DFT results

r2SCAN meta-GGA predicts that zinc-blende CdSe (F-43m) has a volume per atom of 28.9 Å^3/atom. In the lab, CdSe (P63mc) shows a volume of 28.05 Å³/atom (diffraction).
r2SCAN+SOC predicts that a (0 1 0)-oriented surface of orthorhombic Y₆PdCu₅ intermetallic (Cmmm) (d_slab = 14.6 Å) has a density of electronic states g(E) within roughly 0.2 eV on either side of the Fermi level of 0.723 states/eV per atom.
r2SCAN+D4 gives a substitutional Br impurity at the S site (BrS) (next to 1 Zn) in rhombohedral zinc indium sulfide Zn₂In₂S₅ (R3m) (1/20 substitution) a ΔE_sub of 0.75 eV.
BLYP+D3 gives a (112̄0)-oriented surface of trigonal sodium lithium lanthanum phosphide NaLi₂LaP₂ (P3̄m1) (d_slab = 10.7 Å) an E_vac − E_CBM of 2.15 eV.
r2SCAN meta-GGA predicts that a neutral Ti-on-Mo antisite defect (TiMo) (site 1 of 3) in trigonal TiMo₃C₂N₂ (P3m1) (32-atom simulation cell, with respect to the elemental phases) has an E_f of -1.10 eV.
N12 predicts that Zn substituting for Ga (14-fold site) in Ir3PtGa4 (P4/mmm) (1 in 16) has a density of electronic states g(E) within roughly 0.4 eV on either side of the Fermi level of 0.267 states/eV per atom.
r2SCAN meta-GGA gives orthorhombic Rb₂Na₂Mg₃CdBi₄ (Fmm2) a Debye temperature from elastic constants of 143.5 K.
TM gives Nb3Si2 (P4/mbm) a calculated electronic band gap of 0.00 eV.
vdW-DF-C09 gives a (112̄0)-oriented surface of trigonal RhCo₃Ni₂ intermetallic (P3m1) (d_slab = 5.1 Å) a density of electronic states g(E) within roughly 0.2 eV on either side of the Fermi level of 1.562 states/eV per atom, a spin polarization near the Fermi level of -58.77 % and a largest single-site spin moment (m_max) of 1.911 Bohr magnetons.
r2SCAN meta-GGA predicts that rhombohedral strontium nickel germanide Sr₂NiGe (R3m) has a calculated electronic band gap of 0.00 eV.
r2SCAN meta-GGA gives a substitutional Ga impurity at the Au site (GaAu) in tetragonal CuAuSn intermetallic (I4/mmm) (1/10 substitution) a density of electronic states g(E) within roughly 0.4 eV on either side of the Fermi level of 0.298 states/eV per atom.
HSE06 hybrid DFT predicts that a substitutional Ag impurity at the Mo site (AgMo) (11-fold site) in monoclinic MoAl₄ intermetallic (Cm) (1/6 substitution) has a density of electronic states g(E) within roughly 0.4 eV on either side of the Fermi level of 0.175 states/eV per atom.
optB86b-vdW gives rhombohedral Ca₃Ni₇SiGe (R3m) a density of electronic states g(E) within roughly 0.4 eV on either side of the Fermi level of 0.580 states/eV per atom.
MVS gives the (100) surface of PtCu3 (I4/mmm) (7.4 Å film) a density of electronic states g(E) within roughly 0.2 eV on either side of the Fermi level of 0.329 states/eV per atom.
r2SCAN meta-GGA predicts that a substitutional Ir impurity at the Pt site (IrPt) in monoclinic PtNiCu₂Al₆ intermetallic (Cm) (1/4 substitution) has an a of 12.23 Å, a b lattice parameter of 4.138 Å, a c-axis length of 7.173 Å, an average distance from the dopant site to its 11 nearest neighbors of 2.607 Å and a volume change per atom of -0.132 %.
BEEF-vdW gives Pb substituting for Ge (site 3 of 3) in Ge3Si (Pmma) (1 in 24) a calculated width of the largest electronic gap close to E_F of 0.241 eV and a calculated energy separation between the highest filled and lowest empty states of 0.241 eV.
r2SCAN meta-GGA predicts that a substitutional Sn impurity at the Al site (SnAl) (site 3 of 4) in monoclinic gallium aluminum nitride Ga₃Al₅N₈ (Pm) (1/10 substitution) has an a of 5.135 Å, a b lattice parameter of 6.334 Å, a c-axis length of 5.489 Å, an average distance from the dopant site to its 4 nearest neighbors of 2.140 Å and a volume change per atom of 3.501 %.
DFT-LDA gives tetragonal uranium ruthenium silicide URu₂Si₂ (I4/mmm) (remark: not the ground state) a density of electronic states g(E) within roughly 0.2 eV on either side of the Fermi level of 1.516 states/eV per atom, a spin polarization near the Fermi level of 55.41 % and a largest single-site spin moment (m_max) of 1.340 Bohr magnetons. As measured, it has an ordered moment of 0.03 μB (for U, approximate saturation moment).
PBEsol+DMFT predicts that a substitutional Ta impurity at the Mo site (TaMo) in monoclinic calcium scandium molybdenum oxide Ca₂ScMoO₆ (C2/m) (1/4 substitution) has a largest long-lived d-shell local moment in the paramagnetic state of 0.889 Bohr magnetons and a largest instantaneous d-shell moment m_inst of 1.640 Bohr magnetons.
r2SCAN+rVV10 gives a substitutional As impurity at the Se site (AsSe) in tetragonal Zn₄S₂SeTe (I4̄) (1/5 substitution) a total magnetic moment per cell of 1 Bohr magnetons and a largest single-site spin moment (m_max) of 0.267 Bohr magnetons.
r2SCAN meta-GGA predicts that a neutral Si-on-Al antisite (4-fold site) in Sr2Pt4Al3Si (C222) (30-atom cell, from the pure elements) (remark: doubtful: it includes the strain energy of another functional's geometry) has an E_f of 0.30 eV.
LDA+SOC predicts that a (0 1 0)-oriented surface of monoclinic PtSeTe (P2₁/m) (d_slab = 7.8 Å) has a density of electronic states g(E) within roughly 0.2 eV on either side of the Fermi level of 0.611 states/eV per atom.
HSE06+D3 gives trigonal hafnium tin selenide Hf₂SnSe₆ (P3̄1m) a calculated electronic band gap of 0.72 eV.
HSE06 hybrid DFT predicts that a (1 1 0)-oriented surface of orthorhombic MgLa₃Pt₂AuIn₂ (Amm2) (d_slab = 8.0 Å) has a calculated electronic band gap of 0.00 eV.
r2SCAN meta-GGA gives orthorhombic scandium tantalum niobium oxide Sc₂TaNbO₈ (Immm) an a of 6.258 Å, a b lattice parameter of 6.670 Å and a c-axis length of 6.862 Å.
r2SCAN meta-GGA predicts that a (1 0 0)-oriented surface of monoclinic Co₄Ni₈Cu intermetallic (C2/m) (d_slab = 3.9 Å) has a density of electronic states g(E) within roughly 0.2 eV on either side of the Fermi level of 0.824 states/eV per atom, a spin polarization near the Fermi level of -70.79 % and a largest single-site spin moment (m_max) of 2.136 Bohr magnetons.
r2SCAN meta-GGA gives tetragonal Co₂Al₃ intermetallic (I4/mmm) a compression modulus of 161 GPa.
vdW-DF2 predicts that Cs2SnCl6 (P-3m1) (remark: doubtful: it includes the strain energy of another functional's geometry) has a ΔE_f of -1.70 eV per atom.
MVS predicts that a (0 0 1)-oriented surface of monoclinic InHBr (C2/m) (d_slab = 17.9 Å) has a VBM depth below vacuum of 5.33 eV.
r2SCAN meta-GGA predicts that the (110) surface of TiNb2CN2 (I4/mmm) (4.3 Å film) (remark: doubtful) has a density of electronic states g(E) within roughly 0.2 eV on either side of the Fermi level of 0.510 states/eV per atom.
HSE06 hybrid DFT gives a neutral Ge-on-Sn antisite in Sn2Ge3 (I41) (30-atom cell) a density of electronic states g(E) within roughly 0.4 eV on either side of the Fermi level of 0.029 states/eV per atom.
r2SCAN meta-GGA predicts that Ba3Sr5Ca2Zn2 (Imm2) has a D_calc of 3.136 g/cm^3, a nearest-neighbor distance averaged over all atoms of 3.776 Å, an a of 5.809 Å, a b lattice parameter of 5.815 Å, a c-axis length of 33.27 Å and a mean nearest-neighbour (NN) distance of barium for a coordination number of 5 of 3.738 Å.